First-principles data

compound & symmetry & case & observed & theory & remark & result \\
\hline
rutile-type iron dioxide & - & - & FeO2 (P1): volume 14.21 Å³/atom (diffraction) & r²SCAN & - & volume 9.8 Å³/atom \\
Ni₁₀Ge₃O₁₆ & No. 166 & temperature: 300 & - & HSE06 & without scattering by spins & lattice thermal conductivity in its best direction at 300 K by the Boltzmann equation in HSE06 17.13 W/(m K); mean lattice thermal conductivity with one isotope of each element at 300 K by the Boltzmann equation in HSE06 16.99 W/(m K); lattice thermal conductivity along a at 300 K by the Boltzmann equation in HSE06 16.44 W/(m K); lattice thermal conductivity along b at 300 K by the Boltzmann equation in HSE06 16.44 W/(m K); lattice thermal conductivity along c at 300 K by the Boltzmann equation in HSE06 17.13 W/(m K) \\
BeB₄S₇ & No. 9 & - & - & r²SCAN & - & formation energy -0.55 eV/atom \\
Sr₂YN₂ & No. 164 & - & - & r²SCAN & - & density 4.31 g/cm³; energy above competing phases 62 meV/atom; cohesive energy 4.59 eV/atom; states at Fermi level 0.15 per eV per atom \\
BiMg₂O₄ & No. 227 & - & - & r²SCAN & - & net magnetic moment 0.00 μB/atom \\
ReTeSe & No. 216 & - & - & r²SCAN+rVV10 & - & formation energy -0.31 eV/atom \\
Li₄CuZnSi₂ & No. 187 & - & - & r²SCAN & - & mean ε2 of the transitions between bands from 800 to 2500 nm 12.7; mean absorption of a small sphere in water from 700 to 1350 nm 8.7 μm² per μm³; mean absorption of a small sphere in water from 400 to 700 nm 14.4 μm² per μm³ \\
NaAgAl2O4 & P21 & - & - & r²SCAN+rVV10 & - & net magnetic moment 0.00 μB/atom \\
CaScHf₂Ni₂CuSn₂Sb₂ & No. 160 & temperature: 300 & - & Boltzmann equation in PET-MAD, on a structure that the potential relaxed and DFT didn't & - & share of the lattice thermal conductivity that is tunnelling between modes at 300 K by the Boltzmann equation in a learned potential 3.05 %; share of the heat-carrying phonons' scattering that is by four-phonon collisions at 300 K by the Boltzmann equation in a learned potential 4.2 %; free path beyond which half of the heat is carried at 300 K by the Boltzmann equation in a learned potential 38.5 nm; lattice thermal conductivity along a at 300 K by the Boltzmann equation in a learned potential 5.02 W/(m K); lattice thermal conductivity along b at 300 K by the Boltzmann equation in a learned potential 5.02 W/(m K); lattice thermal conductivity along c at 300 K by the Boltzmann equation in a learned potential 2.03 W/(m K) \\
LiSc₂Au & No. 216 & - & - & r²SCAN & - & bulk modulus 75 GPa \\
HoRh₃B₂ & No. 191 & - & - & r²SCAN & 4f moments left out & net magnetic moment 0.00 μB/atom \\
InZr₂Se₄ & No. 10 & - & - & r²SCAN+rVV10 & - & volume 27.9 Å³/atom \\